compound	symmetry	case	functional	result	expt.
Hg4Zn4CuCo	#35	-3.6% [100] uniaxial strain	GGA-PBE	maximum distance from Cu to its first-shell neighbors 2.789 Å; mean ε_trans 1.276 %	-
HfB2	P6/mmm	at 16 GPa	r²SCAN	average volume per atom 9 Å3/atom	HfB2 (P6/mmm) at ambient pressure: volume 9.90 Å³/atom (diffraction)
Al5InAs6	#25	-	SevenNet-0 (machine-learned potential)	Debye temperature derived from elastic moduli 312.3 K	-
β′-AgZn	-	-	GGA-PBEsol	C44 66.69 GPa; polycrystalline Poisson's ratio ν (Hill average) 0.391	C44 54.8 GPa (ultrasonic pulse-echo data of Matsuo 1980)